Simulation summary

1. ordered GaP0.75As0.25 in Amm2: LDA calculated lowest direct bandgap 1.265 eV
2. Na2CdSi in F-43m: PBE (remark: without LO-TO splitting) maximum zone-center phonon frequency (no LO-TO splitting) 203 cm⁻¹
3. intermetallic LiRhAl2 in Fm-3m: PBE electronic density of states near the Fermi level (within about 0.2 eV) 0.375 states/eV per atom, average electron speed at the Fermi level 8.147 10⁵ m/s
4. B8 MgTe, ε_biax = -1% in the (10-10) plane: BLYP average volume per atom 28.1 A^3/atom; vs expt.: unstrained MgTe (P63mc): volume = 32.42 Å³/atom (diffraction)
5. anatase TiO2 in I41/amd: PBEsol total (electronic + ionic) dielectric constant 48.6; vs expt.: static permittivity = 30 (anatase)
6. LiCoPO4 in I-4: rev-vdW-DF2 E_f -1.99 eV per atom
7. rhombohedral Sb in R-3m, at 6 GPa: r2SCAN (remark: doubtful) electronic density of states near the Fermi level (within about 0.2 eV) 0.144 states/eV per atom
8. intermetallic Fe2Co3Cu3 in P4mm: PBEsol magnetic moment per atom 1.22 μB/atom
9. MoSeTe in P63mc: PBE+D3(BJ) electron effective mass m* 0.49 m_0
10. intermetallic FeCoNi2 in F-43m, at 3 gigapascals: PBE unit cell dimension a 5.609 angstrom, density 8.741 g/cc, mean nearest-neighbour distance 2.429 angstrom, minimum first-shell distance around Co 2.429 angstrom, first-shell Co bond distance (max.) 2.429 angstrom, ΔV/V_0 -1.516 %
11. InB5N6 in P3m1: PBE average volume per atom 7.5 A^3/atom
12. Ni4ZnO5 in Immm: PBEsol first-shell Ni bond distance (max.) 2.094 angstrom
13. intermetallic MnZn in Pm-3m: LDA (remark: not the ground state) magnetic moment per atom 1.39 μB/atom
14. cesium lanthanum zirconium oxide CsLaZr2O6 in Amm2, under uniaxial strain of -3% in the [010] direction, other dimensions fixed: PBE electron effective mass m* 0.70 m_0
15. TiMoCo2Si2 in Pmn21: r²SCAN+rVV10 E_f -0.65 eV per atom
16. body-centered cubic W: LDA average volume per atom 15.5 A^3/atom; vs expt.: volume = 15.85 Å³/atom (diffraction)
17. indium gallium aluminum nitride InGa2Al3N6 in Cm: mBJ electron effective mass m* 0.30 m_0
18. Ru3Co in Imm2: PBEsol electronic density of states near the Fermi level (within about 0.2 eV) 1.065 states/eV per atom, average electron speed at the Fermi level 3.859 10⁵ m/s, spin polarization near the Fermi level 5.41 %, maximum site-projected spin moment 0.505 μ_B
19. hexagonal WS2, ε_biax = +3% in the (0001) plane: rVV10 hole effective mass (harmonic mean over directions) 0.589 m_0, energy relative to the unstrained structure 26.93 meV per atom, average in-plane stress (tensile positive) 7.378 GPa; vs expt.: WS2 (single layer, P63/mmc): hole mass = 0.39 m_e (monolayer, film, 300 K, parabolic fit of ARPES bands)
20. PdGeO2 in R-3m: r2SCAN electronic density of states near the Fermi level (within about 0.2 eV) 0.591 states/eV per atom, average electron speed at the Fermi level 2.513 10⁵ m/s
21. ordered Rb0.5K0.5Au in Fm-3m, at 1 gigapascals: MACE-MPA-0 (machine-learned potential) (remark: without LO-TO splitting) maximum zone-center phonon frequency (no LO-TO splitting) 107 cm⁻¹
22. HfSi5N8 in Pm, ε_biax = +1.2% in the (001) plane: PET-MAD-S 1.6+D3(BJ) (machine-learned potential) energy relative to the unstrained structure 3.594 meV per atom, average in-plane stress (tensile positive) 4.243 GPa
23. potassium cadmium phosphide KCd4P3 in R-3m: r2SCAN lowest ω_opt(Γ) (< 0 if imaginary) 41.43 cm⁻¹
24. intermetallic Fe4CoNi in Amm2: MACE-MPA-0 (machine-learned potential) (remark: without LO-TO splitting) maximum zone-center phonon frequency (no LO-TO splitting) 277 cm⁻¹